{"formula": "GdNi4As12", "sg": "Im-3, #204", "xc": "PBE+U", "volume [Å³ per atom]": 18}
{"formula": "ZnS (zinc monosulfide)", "sg": "P63mc, #186", "case": "initial symmetry P63mc, configuration 1", "xc": "WC", "formation energy [eV per atom]": -0.9, "experiment": "ZnS (F-43m): formation enthalpy = -1.0674 eV/atom (298 K, more stable of two crystalline forms)"}
{"formula": "RbKPtI6", "sg": "F-43m", "xc": "DFT-PBE", "remark": "doubtful: it includes the strain energy of another functional's geometry", "formation energy [eV per atom]": -0.9}
{"formula": "Ga3ScO6", "sg": "R32, #155", "xc": "GFN1-xTB (tight binding)", "energy relative to the R3 order [meV/atom]": 116.6}
{"formula": "face-centered cubic copper", "xc": "MACE-MPA-0 (machine-learned potential)", "shear modulus (Hill average) [GPa]": 45.75, "Young's modulus (Hill average) [GPa]": 122.9, "elastic constant C11 [GPa]": 157.6, "elastic constant C12 [GPa]": 117.4, "elastic constant C44 [GPa]": 78.56, "experiment": "shear modulus = 46 GPa (298 K, annealed), Young's modulus = 117 GPa (fcc), C11 = 168 GPa (fcc, single crystal), C12 = 123 GPa (fcc, single crystal, 298 K), C44 = 75.4 GPa (fcc)"}
{"formula": "titanium(IV) oxide-II", "xc": "HSEsol", "calculated band gap [eV]": 4.2, "experiment": "TiO2 (Pbcn): band gap = 3.18 eV (powder, nanostructure, valence-loss EELS and UV-VIS diffuse reflectance)"}
{"formula": "InGaAlN3", "sg": "P3m1, #156", "case": "-1.5% (0001) biaxial strain", "xc": "HSE06@PBE", "calculated band gap [eV]": 1.8}
{"formula": "Nd2ZnTiO6", "sg": "P4/mmm, #123", "case": "under 5 GPa", "xc": "DFT-PBEsol", "volume [Å³ per atom]": 11}
{"formula": "ordered Ge1.5Si1.5N4", "sg": "C2, #5", "case": "+1.2% strain applied along the [100] axis", "xc": "PET-OMat-S (machine-learned potential)", "volume [Å³ per atom]": 11}
{"formula": "ordered Zr0.25Ti0.75O2", "sg": "Immm, #71", "case": "biaxially strained by +2% in the (001) plane, cell otherwise fixed", "xc": "DFT-PBE", "remark": "doubtful", "mean electron effective mass [electron masses]": 1.03}
{"formula": "ordered Ba0.75Sr0.25Te", "sg": "Pm-3m, #221", "case": "+2% strain applied along the [110] axis", "xc": "DFT-PBE", "hole mass (harmonic mean over directions) [m_e]": 0.368}
{"formula": "ScSbSe2Te", "sg": "R3m, #160", "xc": "PBE+D3(BJ)", "remark": "without LO-TO splitting", "highest zone-center phonon frequency [cm⁻¹]": 257}
{"formula": "Hg5S2Se2Te", "sg": "R3m", "xc": "PET-OMat-S (machine-learned potential)", "lowest optical phonon at the zone centre (negative if imaginary) [cm⁻¹]": 17.83}
{"formula": "GeSi7", "sg": "R3", "case": "+1.12% shear strain between [1-100] and [0001]", "xc": "GFN1-xTB (tight binding)", "calculated band gap [eV]": 0.0}
{"formula": "ordered LuGa0.5Al0.5O3", "sg": "Cm, #8", "xc": "SevenNet-0+D3(BJ) (machine-learned potential)", "remark": "without LO-TO splitting", "highest zone-center phonon frequency [cm⁻¹]": 752}
{"formula": "Li2La2Si2Ge", "sg": "Cmc21, #36", "xc": "DFT-PBEsol", "formation energy [eV per atom]": -0.7}
{"formula": "Pb4SnS3Te2", "sg": "I4mm", "xc": "SevenNet-l3i5 (machine-learned potential)", "remark": "without LO-TO splitting", "highest zone-center phonon frequency [cm⁻¹]": 226}
{"formula": "ordered Zn0.5Hg0.5S0.5Se0.5", "sg": "P3m1, #156", "case": "under 1.5 GPa", "xc": "DFT-r2SCAN", "lattice constant a [Å]": 4.052, "lattice constant c [Å]": 6.697, "density [g/cm³]": 6.575, "mean distance to the nearest neighbour [Å]": 2.405}
{"formula": "CuAu-ordered Ga0.5Al0.5As", "sg": "P-4m2, #115", "case": "-2% (001) biaxial strain", "xc": "DFT-PBE", "volume [Å³ per atom]": 23}
{"formula": "SrPbAsI", "sg": "R3m, #160", "xc": "rev-vdW-DF2", "lattice constant a [Å]": 4.425, "lattice constant c [Å]": 24.49, "density [g/cm³]": 5.957, "mean distance to the nearest neighbour [Å]": 3.075}
{"formula": "hexagonal cadmium(II) telluride", "sg": "P63mc, #186", "xc": "DFT-PBEsol", "energy relative to the rocksalt structure [meV/atom]": -122.8}
{"formula": "Mg4HfN4", "sg": "P-43m, #215", "xc": "DFT-PBEsol", "remark": "doubtful: it includes the strain energy of another functional's geometry", "formation energy [eV per atom]": -0.8}
{"formula": "Dy10Gd3Rh4Cu7", "sg": "R3m", "xc": "PBE+U", "lattice constant a [Å]": 9.741, "lattice constant c [Å]": 20.10}
{"formula": "hübnerite (manganese tungsten oxide)", "case": "biaxially strained by +4.5% in the (100) plane, cell otherwise fixed", "xc": "r²SCAN+rVV10", "net magnetic moment [μB per atom]": 0.8}